{"formula": "Pd₃AgS₄", "sg": "#223", "xc": "r2SCAN", "volume [Å³/atom]": 18.0}
{"formula": "CuZr4Se8", "sg": "F-43m", "xc": "r2SCAN", "volume [Å³/atom]": 24.7}
{"formula": "ordered CdSe₀.₈S₀.₂", "sg": "#156", "xc": "r2SCAN+rVV10", "volume [Å³/atom]": 27.7}
{"formula": "Zr₄CN", "sg": "#74", "xc": "r2SCAN", "volume [Å³/atom]": 16.9}
{"formula": "HoK₂F₅", "sg": "#62", "xc": "r2SCAN+rVV10", "volume [Å³/atom]": 15.4}
{"formula": "Gd₄C₂I₅", "sg": "#71", "xc": "r2SCAN", "volume [Å³/atom]": 31.3}
{"formula": "Pd₆Sc₅Ca", "sg": "#123", "xc": "r2SCAN", "volume [Å³/atom]": 18.5}
{"formula": "Zr₄PTe₅", "sg": "#12", "xc": "r2SCAN", "volume [Å³/atom]": 27.1}
{"formula": "Fe3Ni8", "sg": "Cmmm", "xc": "r2SCAN", "volume [Å³/atom]": 10.9}
{"formula": "FeMnGe", "sg": "#164", "xc": "r2SCAN", "volume [Å³/atom]": 13.1}
{"formula": "ordered Ba₁.₅Ca₀.₅Ge", "sg": "#11", "xc": "r2SCAN+rVV10", "volume [Å³/atom]": 35.3}
{"formula": "ordered Mg₀.₅Hg₀.₅Te", "sg": "#122", "xc": "r2SCAN", "volume [Å³/atom]": 34.6}
{"formula": "ε-Ti₂N", "xc": "PBEsol", "volume [Å³/atom]": 12.0, "experiment": "volume = 12.37 Å³/atom (diffraction)"}
{"formula": "Ti₄Sc₃N₈", "sg": "#12", "xc": "r2SCAN", "volume [Å³/atom]": 10.7}
{"formula": "CdAg₃Mg₆", "sg": "#11", "xc": "r2SCAN", "volume [Å³/atom]": 19.2}
{"formula": "Pa₁₅PbN₁₆", "sg": "#229", "xc": "PBEsol", "volume [Å³/atom]": 14.9}
{"formula": "Zr₁₅HfLu₁₆O₅₆", "sg": "#8", "xc": "r2SCAN", "volume [Å³/atom]": 15.8}
{"formula": "Sc₄GeSe₃", "sg": "#139", "xc": "r2SCAN", "volume [Å³/atom]": 20.5}
{"formula": "TbCoGa5", "sg": "P4/mmm", "case": "no spin", "xc": "r2SCAN", "volume [Å³/atom]": 16.9}
{"formula": "Cu₂SiO₃", "sg": "#36", "xc": "HSE06", "volume [Å³/atom]": 12.7}
{"formula": "CdCu₂GeTe₂Se₂", "sg": "#42", "xc": "r2SCAN+rVV10", "volume [Å³/atom]": 25.4}
{"formula": "BaPd2In3", "sg": "P6/mmm", "xc": "r2SCAN", "volume [Å³/atom]": 23.9}
{"formula": "Ga₃ZnLa", "sg": "#107", "xc": "r2SCAN", "volume [Å³/atom]": 19.9}
{"formula": "Sn₈TiPb₂₃Te₃₂", "sg": "#8", "xc": "r2SCAN+rVV10", "volume [Å³/atom]": 33.5}